Task: estimate the HSE06+D3 result for ZrOS (P3m1).
Answer: computed least direct gap 3.13 eV, density 4.80 g/cm³ and energy above competing phases 275 meV/atom
As measured, ZrOS (phase not stated) has a density of 4.87 g/cm³.

Task: estimate the r2SCAN+rVV10 result for the potassium iron copper arsenide KFe3CuAs4 (P2) (remark: the magnetic order is undecided).
Answer: magnetic moment 0.36 μB per atom

Q: What does r2SCAN+rVV10 give for TlTiF4 (C2/c)?
A: The density is 6.09 g/cm³, the energy above competing phases is -6 meV/atom and the cohesive energy is 4.95 eV/atom.

Task: estimate the r2SCAN meta-GGA result for HfTiRu2 (P4/mmm).
Answer: formation energy -0.82 eV per atom

Task: estimate the r2SCAN+U+rVV10 result for post-perovskite Mn2O3.
Answer: largest atomic moment 4.11 μB, magnetisation 0.00 T and lead of parallel spins over the best other order -18 meV per magnetic atom
Experimentally, Mn2O3 (Pbca) has an ordered moment of 3.5 μB (for Mn, 2 K, neutron powder diffraction).

Q: What does HSE06 hybrid DFT give for Be3H4Cl2 (P1)?
A: The formation energy is -0.55 eV per atom.

Task: estimate the r2SCANh result for MoP2O8 (C2).
Answer: formation energy -2.18 eV per atom

Q: What does GGA-PBE give for the cesium lutetium bromide CsLuBr4 (I41/a)?
A: The computed least direct gap is 4.53 eV.

Q: What does GGA-PBE give for LaSc2Al6 intermetallic (I41/amd)?
A: The magnetic moment is 0.00 μB per atom.

Q: What does r2SCAN meta-GGA give for Zr4Ir4Si7 (I4/mmm)?
A: The volume is 15.6 Å³ per atom.

Task: estimate the HSE06 hybrid DFT result for Cs2PtBi2 (Cmcm).
Answer: computed band gap 0.92 eV

Q: What does r2SCAN meta-GGA give for MnFe3SiN5 (Cc)?
A: The density is 4.86 g/cm³, the energy above competing phases is 41 meV/atom and the cohesive energy is 5.04 eV/atom.

Q: What does r2SCAN meta-GGA give for EuRhGa3 intermetallic (Cmcm)?
A: The volume is 19.1 Å³ per atom.

Task: estimate the r2SCAN meta-GGA result for Si3O6N2 (Fmm2).
Answer: magnetic moment 0.00 μB per atom

Q: What does GGA-PBE give for Y2ScVO6 (P21/c)?
A: The formation energy is -3.20 eV per atom.

Q: What does GGA-PBE give for the tantalum ruthenium silicide Ta3Ru2Si3 (Cmcm)?
A: The volume is 15.1 Å³ per atom.

Q: What does r2SCAN0 give for the rubidium yttrium bromide Rb3YBr6 (R3)?
A: The computed band gap is 6.74 eV.

Q: What does G0W0 with spin-orbit coupling give for ordered CsCaBr0.5Cl2.5 (P4/m)?
A: The computed band gap is 8.20 eV.

Q: What does r2SCAN meta-GGA give for the lithium titanium oxide Li2TiO3 (Immm)?
A: The bulk modulus is 137 GPa.

Task: estimate the r2SCAN+rVV10 result for PdTeS (Pca21).
Answer: volume 23.1 Å³ per atom

Task: estimate the HSE06 hybrid DFT result for the radium lead selenide RaPbSe2 (Fm-3m).
Answer: computed band gap 1.36 eV

Q: What does r2SCAN meta-GGA give for the thallium gallium telluride TlGaTe2 (I4/mcm)?
A: The shear modulus is 14.3 GPa and the Young's modulus is 36 GPa.

Task: estimate the HSE06 hybrid DFT result for the strontium magnesium arsenide Sr3Mg9As8 (P-3m1).
Answer: computed band gap 1.56 eV

Q: What does HSEsol give for the sodium indium selenide NaInSe2 (R-3m)?
A: The computed band gap is 1.83 eV.